DFT results

formula	space group	system	theory	remark	result	experiment
BiCu₂SbS₂F₄	Amm2	-	PET-MAD-S 1.6 (machine-learned potential)	-	volume per atom 17.3 Å3/atom	-
BaAu2P4	Fddd	Sb substituting for P, 1 in 16	r²SCAN	-	substitutional energy 0.56 eV	-
Sc3PdO	Cmcm	(110) surface, 9.5 Å film	HSE06	-	electronic density of states near the Fermi level (within about 0.2 eV) 0.569 states/eV per atom	-
Zn₂Cd₂MgO₅	Cm	substitutional gallium impurity at the zinc site (GaZn) (site 2 of 2), 1 in every 6 substituted	HSE06	-	calculated largest spacing between adjacent energy levels near the Fermi level 1.774 eV; calculated gap between the highest occupied and lowest unoccupied levels 0.000 eV	-
NiPdFe₃Mn	Pm	substitutional gold impurity at the palladium site (AuPd), 1 in every 6 substituted	PET-OMat-S (machine-learned potential)	-	substitutional energy 0.43 eV	-
Ta₂TiZrGe₂	Cmcm	-	SOGGA11	-	volume per atom 18.6 Å3/atom	-
Ge₄Si₃	I4̄m2	neutral germanium monovacancy (VGe) (site 5 of 5), cell size N_atoms = 70	AM05	-	calculated gap between the highest occupied and lowest unoccupied levels 0.000 eV	-
Ac₂MgO₄	I4/mmm	neutral actinium monovacancy (VAc), 35-site supercell, all Δμ = 0 relative to the elemental phases	r²SCAN	-	energy of formation 11.88 eV	-
Zn₈CuHf₃	Cm	-	BEEF-vdW	-	electronic density of states near the Fermi level (within about 0.4 eV) 0.612 states/eV per atom	-
niobium(II) sulfide	P3̄m1	substitutional cobalt impurity at the niobium site (CoNb), 1 in every 18 substituted	r²SCAN	-	electronic density of states near the Fermi level (within about 0.4 eV) 0.571 states/eV per atom	-
PdAsO₄	I4₁md	-	r²SCAN	-	lattice constant a 6.513 Å; c-axis lattice parameter 5.957 Å	-
Cu₂NiMg₄	R3̄m	neutral antisite magnesium on the nickel sublattice (MgNi), 28-site supercell, all Δμ = 0 relative to the elemental phases	AM05	doubtful: it includes the strain energy of another functional's geometry	energy of formation 0.57 eV	-
NiTaHfSi₂	C2/m	(010) slab, d_slab = 5.7 Å	LDA	-	work function φ 4.37 eV	-
InNi₃	P6₃/mmc	substitutional gallium impurity at the indium site (GaIn), 1 in every 6 substituted	HSE06	-	electronic density of states near the Fermi level (within about 0.4 eV) 0.277 states/eV per atom; spin polarization near E_F -15.17 %; total magnetic moment per cell 12.24 Bohr magnetons; largest local spin magnetic moment μ_spin 0.870 Bohr magnetons	-
NbW2	P-3m1	(10-10) surface, 15.6 Å film	rev-vdW-DF2	-	surface energy 3.65 J/m2	-
In₃Ti₄	-	film, in (0001) orientation,, ~12 Å thick ({0001} of the parent hexagonal lattice), outermost In replaced by Zn	GGA-PBEsol	-	electronic density of states near the Fermi level (within about 0.2 eV) 1.145 states/eV per atom	-
Pt₈Mn	I4/mmm	substitutional cobalt impurity at the platinum site (CoPt) (next to 1 Mn and 11 Pt), 1 in every 24 substituted	r2SCAN+rVV10	doubtful: it includes the strain energy of another functional's geometry	substitutional energy -0.11 eV	-
In₂BAs₃	P3m1	neutral arsenic monovacancy (VAs) (site 1 of 6), 48-site supercell, all Δμ = 0 relative to the elemental phases	GGA-PBEsol	-	energy of formation 1.49 eV	-
GeBi₂Te₄	R3̄m	substitutional calcium impurity at the bismuth site (CaBi), Ca doping level: 12.5%	r2SCAN+rVV10	-	lattice constant a 4.316 Å; c-axis lattice parameter 41.83 Å; mean dopant-site bond length (CN = 6) 3.146 Å; change in cell volume per atom -1.136 %	-
PtSn₃S₄Se₄	P3m1	substitutional gallium impurity at the tin site (GaSn) (site 1 of 3), 1 in every 9 substituted	HSE06	doubtful: the k-mesh, or the interpolation on it, may be too coarse	calculated largest spacing between adjacent energy levels near the Fermi level 0.841 eV	-
Zn₃Cu₂Sc₂	C2/m	substitutional gallium impurity at the zinc site (GaZn) (12-fold site), 1 in every 12 substituted	r²SCAN	-	electronic density of states near the Fermi level (within about 0.4 eV) 0.565 states/eV per atom	-
Y₂C₃N₆	P1̄	substitutional iridium impurity at the yttrium site (IrY), 1 in every 6 substituted	r²SCAN	-	substitutional energy 8.96 eV	-
chalcopyrite magnesium silicon arsenide	I4̄2d	-	r2SCAN+D3(BJ)	-	calculated largest spacing between adjacent energy levels near the Fermi level 1.525 eV; calculated gap between the highest occupied and lowest unoccupied levels 1.525 eV	optical gap = 1.83 eV (at an unstated temperature)
CoCaC₂O₆	R3̄	-	MVS	-	largest local spin magnetic moment μ_spin 2.751 Bohr magnetons	-
Ag₃Zr₂	P4/nmm	-	mBEEF	-	electronic density of states near the Fermi level (within about 0.2 eV) 0.594 states/eV per atom	-
WRh5	Amm2	(010) surface, 4.1 Å film	r²SCAN	-	work function φ 4.38 eV	-
CoSc	Pm3̄m	(110) slab, d_slab = 13.0 Å	r²SCAN	-	surface energy 1.83 J/m2	-
4Hc-TaSe2	P63mc	Te substituting for Se (site 2 of 4), 1 in 24	rev-vdW-DF2	-	electronic density of states near the Fermi level (within about 0.4 eV) 0.673 states/eV per atom	-
Zr₃MgC₂	P6₃/mmc	neutral interstitial argon atom (Arᵢ), 36-site supercell, all Δμ = 0 relative to the elemental phases	HSE06	doubtful: it includes the strain energy of another functional's geometry	energy of formation 3.50 eV	-
ZnNiRhHf	I4̄m2	substitutional molybdenum impurity at the hafnium site (MoHf), 1 in every 8 substituted	HISS	-	electronic density of states near the Fermi level (within about 0.4 eV) 0.290 states/eV per atom	-
ZrHfSbAs	P3̄m1	(112̄0) slab, d_slab = 7.7 Å	r²SCAN	-	electronic density of states near the Fermi level (within about 0.2 eV) 0.655 states/eV per atom	-
Ir₅CrMo₂	Amm2	neutral antisite molybdenum on the iridium sublattice (MoIr) (site 2 of 3), 32-site supercell, all Δμ = 0 relative to the elemental phases	GGA-PBEsol	-	energy of formation 0.75 eV	-